Computed values

Calculations on the (110) surface plane of half-Heusler MnNiSb (t_film = 10.3 Å) with LDA yield a magnetic moment per atom of 1.3 μ_B/atom.

Calculations on the (100) surface plane of tetragonal PVO4 (I-4) (t_film = 5.2 Å) with PBE yield a magnetic moment per atom of 0.3 μ_B/atom.

Calculations on the (11-20) surface plane of hexagonal CuCo (P-6m2) (t_film = 5.0 Å) with PBEsol yield a magnetic moment per atom of 0.9 μ_B/atom.

Calculations on the (100) surface of MnCoGe2 (C2/m) (5.5 Å film) with PBEsol yield a magnetic moment per atom of 0.9 μ_B/atom.

With PBEsol, we obtain for trigonal RhCoRu (P3m1) a magnetic moment per atom of 0.5 μ_B/atom.

Calculations on a sheet of Ni2Cl3Br (C2/m) (2 layers) with rev-vdW-DF2 yield a magnetic moment per atom of 0.7 μ_B/atom.

Calculations on tetragonal CuAg2Co (P4mm) with LDA yield a magnetic moment per atom of 0.4 μ_B/atom.

Calculations on TiRhCl6 (C2) with PBE+D3(BJ) yield a magnetic moment per atom of 0.1 μ_B/atom.

Calculations on a nanosheet of monoclinic SbVSe4 (P2/m) (number of layers: 2) with LDA (remark: doubtful: the cells may differ in a second way, such as a distortion that only some of them made, so their differences needn't come from the stated change) yield a magnetic moment per atom of 0.0 μ_B/atom.

With revPBE, we obtain for tetragonal Ni2Co2Fe3Al (I4mm) a magnetic moment per atom of 1.5 μ_B/atom.

With WC, we obtain for CoPd2Ni (R3m) a magnetic moment per atom of 0.8 μ_B/atom.

Calculations on a nanosheet of trigonal VAsBr (P3m1) (1-layer) with LDA yield a magnetic moment per atom of 0.3 μ_B/atom.

With LDA, we obtain for the (001) surface of FeB-type MnB (Pnma) (6.1 Å film) a magnetic moment per atom of 0.8 μ_B/atom.

With LDA, we obtain for the (10-10) surface plane of trigonal PdCo (P-3m1) (t_film = 4.5 Å) a magnetic moment per atom of 1.1 μ_B/atom.

With LDA, we obtain for a nanosheet of Ru2CrO6 (remark: doubtful) a magnetic moment per atom of 0.1 μ_B/atom.

Calculations on the (001) surface plane of K2NiF4-type potassium tetrafluoromanganate(II) (t_film = 19.7 Å) with PBEsol yield a magnetic moment per atom of 0.7 μ_B/atom.

With PBE, we obtain for the (11-20) surface plane of hexagonal FeCo (P-6m2) (t_film = 7.5 Å) (remark: not the ground state) a magnetic moment per atom of 2.3 μ_B/atom.

With PBE, we obtain for orthorhombic ReMoHfWSe8 (Pmm2) a magnetic moment per atom of 0.0 μ_B/atom.

With PBEsol, we obtain for the (110) surface plane of cubic ZnMn (Pm-3m) (t_film = 10.4 Å) a magnetic moment per atom of 1.5 μ_B/atom.

Calculations on the (010) surface of FeCoNi (Imm2) (8.8 Å film) with PBEsol yield a magnetic moment per atom of 1.7 μ_B/atom.

With LDA, we obtain for the (10-10) surface plane of hexagonal iron germanide (P6/mmm) (t_film = 14.3 Å) a magnetic moment per atom of 0.8 μ_B/atom.

With revPBE, we obtain for the (100) surface plane of monoclinic Ni5Pd2 (C2/m) (t_film = 8.3 Å) a magnetic moment per atom of 0.6 μ_B/atom.

Calculations on orthorhombic chromium sulfide bromide (Pmmn) with LDA yield a magnetic moment per atom of 1.0 μ_B/atom. When it is measured, the saturation moment per atom is 0.9167 μB (orthorhombic layered van der Waals, single crystal, in a saturating field, magnetization).

With optB86b-vdW+U, we obtain for cubic NiMg3K4F12 (Im-3m) a magnetic moment per atom of 0.1 μ_B/atom.